Calculated properties

| Crystal | Space group | Case | Theory | Calculated band gap [eV] | experimental value |
|---|---|---|---|---|---|
| Rb2CuNiCl6 | I4/mmm | - | r2SCAN+rVV10 | 0.74 | - |
| KN₅ | Cmcm, #63 | - | r²SCAN | 5.84 | - |
| FeGe | I-4m2 | no spin | r²SCAN | 0.00 | FeGe (hexagonal kagome (CoSn type), P6/mmm): band gap 0 eV (metallic, no gap) |
| NaAlF4 | Cmcm | - | HSE06 | 9.11 | - |
| AgBaLaTe3 | Cmcm | - | HSE06 | 1.57 | - |
| tetragonal InTe | I4/mcm, #140 | - | HSE06 | 0.36 | band gap 0.4 eV (tetragonal TlSe-type, 77 K, scanning tunnelling spectroscopy) |
| Ba(IO₃)₂ | C2/c, #15 | nonmagnetic calculation | PBE | 3.54 | - |
| Pt₃BrCl₅ | P1, #1 | - | HSE06 with spin-orbit coupling | 2.22 | - |
| KInI₂ | P4/mmm, #123 | - | HSE06 | 2.08 | - |
| RbK₅S₃ | I4̄m2, #119 | - | HSE06 | 3.26 | - |
| 3R-MoSe2 | R3m | - | HSE06 | 1.36 | MoSe2 (3-layer polytype, R3m): optical gap 1.4 eV (nanostructure, 2 layers, 4 K, photoluminescence) |
| Cs₃NaBr₂ | P3̄m1, #164 | - | HSE06 | 0.00 | - |
| ZrCo3B2 | P6/mmm | - | r²SCAN | 0.00 | - |
| Ir₂Se₂BrCl | P2/m, #10 | - | HSE06 | 1.96 | - |
| CsCaRu4As4 | P4/mmm | - | r2SCAN+rVV10 | 0.00 | - |
| Ba₂SrWO₆ | C2/m, #12 | - | PBE0 | 5.11 | - |
| NH₄Cl₃ | R3m, #160 | - | rev-vdW-DF2 | 2.30 | - |
| WMoF₆ | P4/mmm, #123 | - | r2SCANh | 2.72 | - |
| Pb₂SnF₆ | P4/nmm, #129 | - | HSE06 | 4.37 | - |
| CsPbAs | R3m, #160 | - | r2SCAN+rVV10 | 0.65 | - |
| ZrNiPb | F4̄3m, #216 | - | HSE06 | 0.41 | - |
| CrCoB | Ima2 | - | PBE | 0.00 | - |
| KSr₂Nb₃O₁₀ | Amm2, #38 | - | r²SCAN | 1.02 | - |
| MnAlSi | P4/nmm, #129 | - | PBE | 0.41 | - |
| KV₂O₄ | Pmmn, #59 | - | r2SCAN+U | 0.44 | - |
| Sr2Zn2O(BO3)2 | P-6 | - | r²SCAN | 3.15 | - |
| ZrBr | R3̄m, #166 | - | HSE06 | 0.00 | - |
| Cu3AuBe2 | C2221 | - | r²SCAN | 0.00 | - |
| SrCu₂O₂ | I4/mmm, #139 | - | HSE06 | 2.81 | SrCu2O2 (I41/amd): band gap 3.3 eV (298 K) |
| Cs₂PtI₂Cl₄ | I4/mmm, #139 | - | HSE06 | 1.54 | - |
| Li₄SiO₃(O₂) | P2₁/m, #11 | - | HSE06 | 6.10 | - |
| LiLuGe | P6₃/mmc, #194 | - | r²SCAN | 0.00 | - |